Simulation summary

Formula  Space group  Case  Functional  Volume [Å³ per atom]  experimental value
Ba2CoSe2O6Cl2  No. 58  -1.5% strain applied along the [010] axis  PBEsol  17  unstrained Ba2CoSe2O6Cl2 (Pnnm): volume 17.72 Å³/atom (293 K, diffraction)
In3GaAl2N6  No. 156  -  PET-MAD-S 1.6+D3(BJ) (machine-learned potential)  13  -